## CoPdNi2Si4 (No. 6), Pt-for-Ni substitution (6-fold site), 25% Pt doping
DFT-r2SCAN results
lattice parameter along the a axis: 5.312 Å
b lattice parameter: 3.343 Å
c: 5.838 Å
avg. dopant–NN distance (6 neighbors): 2.423 Å
change in average atomic volume: 3.580 %

## Pt3Ag3Te8 (No. 166), I-for-Te substitution (next to 1 Ag and 3 Pt), sublattice concentration 1/16
DFT-r2SCAN results
lattice parameter along the a axis: 8.212 Å
c: 20.01 Å
avg. dopant–NN distance (4 neighbors): 3.050 Å
change in average atomic volume: 0.806 %

## ZnSe, Fe-for-Zn substitution, sublattice concentration 1/27
DFT-r2SCAN results
lattice parameter along the a axis: 5.667 Å
avg. dopant–NN distance (4 neighbors): 2.451 Å
change in average atomic volume: 0.041 %

## spinel Ni2GeO4
DFT-r2SCAN results
lattice parameter along the a axis: 8.222 Å
measured: a = 8.221 Å (spinel)

## Yb3Pt4 (No. 148)
DFT-r2SCAN results
remark: doubtful
lattice parameter along the a axis: 13.08 Å
c: 5.636 Å
measured: a = 12.888, c = 5.629 Å (diffraction)

## stephanite (Ag5SbS4), Mg-for-Sb substitution, sublattice concentration 1/4
DFT-r2SCAN results
lattice parameter along the a axis: 7.773 Å
b lattice parameter: 12.57 Å
c: 8.689 Å
avg. dopant–NN distance (3 neighbors): 2.364 Å
change in average atomic volume: -0.091 %

## wurtz-stannite Cu2CdSiS4, Co-for-Cd substitution, sublattice concentration 1/4
DFT-HSE06 results
lattice parameter along the a axis: 7.565 Å
b lattice parameter: 6.498 Å
c: 6.238 Å
avg. dopant–NN distance (4 neighbors): 2.371 Å
change in average atomic volume: -1.667 %

## ScNbAs (No. 129), Ta-for-Nb substitution, sublattice concentration 1/8
DFT-r2SCAN results
lattice parameter along the a axis: 3.856 Å
c: 7.447 Å
avg. dopant–NN distance (8 neighbors): 2.742 Å
change in average atomic volume: -0.024 %

## Zr2Pd2InSb (No. 122), Co-for-Pd substitution, sublattice concentration 1/8
DFT-r2SCAN results
lattice parameter along the a axis: 6.318 Å
c: 12.72 Å
avg. dopant–NN distance (8 neighbors): 2.659 Å
change in average atomic volume: -1.353 %

## Sc2RuNi (Fm-3m), Zr substituting for Sc, 1 in 16
DFT-r2SCAN results
lattice parameter along the a axis: 6.346 Å
avg. dopant–NN distance (8 neighbors): 2.733 Å
change in average atomic volume: 0.446 %

## CrAl8 (I4/mmm)
DFT-r2SCAN results
lattice parameter along the a axis: 8.427 Å
c: 3.950 Å

## hexagonal GaS, Mn-for-Ga substitution, sublattice concentration 1/16
r2SCAN+rVV10 results
lattice parameter along the a axis: 3.607 Å
c: 15.32 Å
avg. dopant–NN distance (4 neighbors): 2.369 Å
change in average atomic volume: 0.225 %

## Mn2Al (Fmmm)
DFT-r2SCAN results
lattice parameter along the a axis: 3.924 Å
b lattice parameter: 3.925 Å
c: 8.798 Å
density ρ: 6.709 g/cc
average nearest-neighbour interatomic distance: 2.396 Å
mean interatomic distance between manganese and its 8 nearest neighbouring atoms: 2.424 Å

## MoNi2Si3 (No. 160)
DFT-r2SCAN results
lattice parameter along the a axis: 3.745 Å
c: 20.18 Å
density ρ: 6.048 g/cc
average nearest-neighbour interatomic distance: 2.320 Å
shortest nearest-neighbor distance: 2.262 Å

## LaZn5Ga2 (No. 71)
DFT-r2SCAN results
lattice parameter along the a axis: 4.099 Å
b lattice parameter: 7.092 Å
c: 9.800 Å
density ρ: 7.054 g/cc
average nearest-neighbour interatomic distance: 2.579 Å
shortest nearest-neighbor distance: 2.468 Å

## Ag2SnTe3 (No. 9)
DFT-r2SCAN results
lattice parameter along the a axis: 7.843 Å
b lattice parameter: 13.75 Å
c: 7.885 Å
conventional unit-cell parameter β: 108.6 deg

## V2Mo (No. 227)
DFT-r2SCAN results
lattice parameter along the a axis: 6.985 Å

## ordered Ge0.125Si0.875 (No. 166), As-for-Ge substitution, +0.8% (0001) biaxial strain ({111} of the parent cubic lattice), 25% As-doped
DFT-PBEsol results
lattice parameter along the a axis: 4.953 Å
c: 24.84 Å
avg. dopant–NN distance (6 neighbors): 2.572 Å
change in average atomic volume: 0.222 %

## Y6UO12 (No. 148), N-for-O substitution (4-fold site), sublattice concentration 1/24
DFT-PBEsol results
lattice parameter along the a axis: 9.882 Å
c: 9.323 Å
avg. dopant–NN distance (4 neighbors): 2.286 Å
change in average atomic volume: 0.253 %

## Sc3In5 (No. 65), Ga-for-In substitution (site 3 of 3), sublattice concentration 1/20
DFT-r2SCAN results
lattice parameter along the a axis: 8.857 Å
b lattice parameter: 8.950 Å
c: 4.501 Å
avg. dopant–NN distance (12 neighbors): 3.127 Å
change in average atomic volume: -0.947 %

## A15 Mo3Si (No. 223), Cd-for-Mo substitution, sublattice concentration 1/24
DFT-r2SCAN results
lattice parameter along the a axis: 4.908 Å
avg. dopant–NN distance (14 neighbors): 2.884 Å
change in average atomic volume: 1.126 %

## MgAg2SiS4 (No. 121), Ga-for-Si substitution, sublattice concentration 1/4
DFT-r2SCAN results
lattice parameter along the a axis: 5.482 Å
c: 11.63 Å
avg. dopant–NN distance (4 neighbors): 2.275 Å
change in average atomic volume: 0.735 %

## TiS2, Zr-for-Ti substitution in a sheet, sublattice concentration 1/12
DFT-PBEsol results
lattice parameter along the a axis: 3.377 Å
thickness between the outermost atoms: 2.904 Å
avg. dopant–NN distance (6 neighbors): 2.515 Å
areal strain based on area per atom: 1.592 %

## AuZn5 (No. 189), Al-for-Zn substitution (next to 3 Au and 9 Zn), 20% Al doping
DFT-r2SCAN results
lattice parameter along the a axis: 4.630 Å
c: 4.825 Å
avg. dopant–NN distance (12 neighbors): 2.767 Å